formula & symmetry & theory & volume [Å³ per atom] & expt. \\
\hline
CoFeO3 & R3c & r2SCAN+U & 9.3 & - \\
CoMn & No. 221 & r²SCAN & 11.5 & - \\
Mg2NiCo2Se5 & I-4m2 & r²SCAN & 22.9 & - \\
MnCoSe2 & No. 122 & r²SCAN & 22.9 & - \\
Co15Ca2Br2 & No. 147 & r²SCAN & 16.3 & - \\
HoSF & P4/nmm & r²SCAN & 15.9 & volume 16.11 Å³/atom (diffraction) \\
MnP & No. 225 & r²SCAN & 15.6 & MnP (Pnma): volume 12.34 Å³/atom (diffraction) \\
Co2La2Br & No. 187 & r²SCAN & 24.9 & - \\